Simulation summary

PBE run on zincblende magnesium selenide finished: volume per atom = 26.9 A^3/atom
WC run on TaMoSe2Te2 (space group P-6m2) (remark: doubtful: it includes the strain energy of another functional's geometry) finished: formation energy from the elements = -0.46 eV atom⁻¹
Stillinger-Weber (force field) run on Cd2SeTe (space group R3m, No. 160) finished: compression modulus = 47 GPa
r2SCAN run on NbFeCaBaO6 (space group F-43m, No. 216), keeping the SrCaFeNbO6 lattice finished: N(E) within ~0.2 eV of E_F = 0.555 states/eV per atom, spin polarization ratio near the Fermi energy = -52.53 %, largest single-site spin moment (m_max) = 1.845 μ_B
BLYP run on niobium nitride (NbN) (space group Fm-3m, No. 225) finished: calculated energy gap = 0.00 eV [experiment: band gap 0 eV (a metal, no gap)]
PBEsol run on GaInAsSb (space group Pmm2, No. 25), uniaxially strained by -2.25% along [010], zero transverse strain finished: strain-induced change in total energy = 4.763 meV per atom, uniaxial stress σ (positive in tension) = -2.346 GPa
r2SCAN run on Cu5Mo2Ti3 (space group P3m1, No. 156), P = 5 GPa finished: volumetric strain = -3.075 %
optB86b-vdW run on Zn2Cd2SeTe3 (space group C2) finished: electron band mass = 0.07 m_0
PBE+D3(BJ) run on InAu (space group P4/mmm, No. 123) finished: volume per atom = 20.4 A^3/atom
PBEsol run on Ga4Te2SeS, 2D form (remark: doubtful) finished: VBM depth below vacuum = 5.50 eV
PET-OMat-S (machine-learned potential) run on 4H-silicon carbide, biaxially strained by +3% in the (0001) plane finished: volume per atom = 11.1 A^3/atom [experiment: unstrained SiC (R3m): volume 10.33 Å³/atom (diffraction)]
HSE06@PBE run on Ga2Cs2Br3Cl3 (space group Fmm2, No. 42) finished: calculated energy gap = 1.50 eV